With HSE06, we obtain for Zn_Ga (site 3 of 5) in As4Ga5InSb2 (Pmm2) (1 out of 10) a calculated largest gap near EF of 0.321 eV and a calculated HOMO-LUMO energy gap ΔEHL of 0.000 eV. Experimentally, GeSb4Te7 (amorphous) has an optical gap of 0.5 eV (film, optical transmission). With HSE06, we obtain for trigonal GST147 a calculated largest gap near EF of 0.541 eV and a calculated HOMO-LUMO energy gap ΔEHL of 0.541 eV. With HISS, we obtain for S_Se (q = 0) (site 2 of 2) in Hg4S3Se (P3m1) (supercell of 48 atoms) a calculated largest gap near EF of 0.461 eV and a calculated HOMO-LUMO energy gap ΔEHL of 0.461 eV. Calculations on As_P (q = 0) in As3In4P (Pmn21) (supercell of 32 atoms) with HSE06 yield a calculated largest gap near EF of 0.588 eV and a calculated HOMO-LUMO energy gap ΔEHL of 0.588 eV. Calculations on a neutral Cu interstitial in Rb2CdCl2Br2 (I4/mmm) (35-atom cell) with DD-r2SCANH (remark: doubtful: the k-mesh, or the interpolation on it, may be too coarse) yield a calculated largest gap near EF of 3.145 eV. With GW (G₀W₀@HSE06), we obtain for V_Ba (q = 0) (8-fold site) in Ba6Ni5O15 (R32) (supercell of 26 atoms) a calculated largest gap near EF of 2.402 eV and a calculated HOMO-LUMO energy gap ΔEHL of 2.402 eV. When Mo0.25W0.75S2 (alloy, P63/mmc) is measured, the optical gap is 1.9 eV (1 layer, reflectance contrast at room temperature). With CAM-B3LYP, we obtain for W3MoS8 (P-6m2) a calculated largest gap near EF of 4.189 eV and a calculated HOMO-LUMO energy gap ΔEHL of 4.189 eV. With r2SCANh, we obtain for ClFeLiMoO4 (P21/m) (remark: doubtful) a calculated largest gap near EF of 1.696 eV. Calculations on Pb_Ge in GeK3Se3 (C2/m) (1 out of 4) with GW (G₀W₀@r2SCAN) yield a calculated largest gap near EF of 2.663 eV and a calculated HOMO-LUMO energy gap ΔEHL of 2.663 eV. Calculations on Li_i (q = 0) in Cr2O8RbSc (C2/m) (supercell of 36 atoms) with DD-RSH-CAM (remark: doubtful) yield a calculated largest gap near EF of 5.374 eV. Calculations on GeO6PbTe (P312) with r2SCAN+rVV10+SOC yield a calculated largest gap near EF of 2.528 eV and a calculated HOMO-LUMO energy gap ΔEHL of 2.528 eV. With HSEsol, we obtain for MgAs2O6 (P-31m) a calculated largest gap near EF of 5.123 eV and a calculated HOMO-LUMO energy gap ΔEHL of 5.123 eV.